## orthorhombic HfZr2WN4 (hafnium zirconium tungsten nitride) (Pmm2)
SevenNet-0 (machine-learned potential) results
Voigt–Reuss–Hill shear modulus: 90.36 GPa
modulus of elasticity (Hill average): 243.5 GPa
Voigt-Reuss-Hill Poisson ratio ν_VRH: 0.347
longitudinal sound velocity vl (polycrystalline): 5.980 km s⁻¹
speed of sound (shear waves, polycrystal): 2.891 km s⁻¹
Debye temperature from elastic constants: 428.1 K

## orthorhombic ordered Hf0.75Ti0.25C (Cmmm)
PBEsol results
volume: 11.7 Å3/atom

## Ca2PdInN (P4/mmm)
LDA results
D(E) averaged from about 0.2 eV below to about 0.2 eV above EF: 0.625 states/eV per atom

## tetragonal Ti-Nb-Ni-Ru compound TiNb2Ni2Ru (I4/mmm)
HSE06 results
D(E) averaged from about 0.4 eV below to about 0.4 eV above EF: 0.570 states/eV per atom
maximum zone-centre vibrational frequency of the computational cell: 352.4 1/cm

## triclinic W-Nb-Mo compound W8NbMo (P-1)
HSE12s+SOC results
volume: 15.9 Å3/atom

## monoclinic Mg-Pt-Zn compound MgPtZn (Pm)
PBEsol results
lowest Γ-point phonon frequency excluding acoustic modes (imaginary reported as negative): 78.42 1/cm
λe-ph: 0.342
average distance an electron travels between collisions at room temperature: 11.04 nm

## ε-tantalum mononitride (P-62m)
optB86b-vdW results
volume: 11.4 Å3/atom
expt.: volume = 11.34 Å³/atom (diffraction)

## tetragonal BiCa4Te2Br (I4/mmm), at 1.5 gigapascals
HSE06 results
volume: 31.1 Å3/atom

## tetragonal ZrNi2Si2 (zirconium nickel silicide) (I4/mmm)
mBEEF results
D(E) averaged from about 0.2 eV below to about 0.2 eV above EF: 0.511 states/eV per atom

## tetragonal CaScSe2 (calcium scandium selenide) (P4/mmm)
r2SCAN results
ΔHf: -1.99 eV atom⁻¹

## RbLi2YCl6 (R-3), at 4 GPa
HSE06+BSE results
binding energy of the first direct exciton: 1.712 eV
lowest optically allowed excitonic transition energy: 5.267 eV
real part of the complex refractive index at 589 nm with excitonic effects: 1.816

## SrHfO3 (Cmcm)
HSE06 results
calculated min. direct gap: 4.836 eV
expt.: SrHfO3 (Pnma): band gap = 6.1 eV (film, spectroscopic ellipsometry)

## Ba2As (Fm-3m)
PBEsol results
volume: 38.4 Å3/atom
expt.: Ba2As (I4/mmm): volume = 38.07 Å³/atom (diffraction)

## orthorhombic HfSi2GeSe8 (Cmm2)
HSE12 results
calculated VBM–CBM gap: 0.00 eV

## LaSH (P-6m2)
WC results
volume: 17.7 Å3/atom

## KMg2Cd2As3 (R-3m)
HISS results
effective mass of electrons: 0.10 m0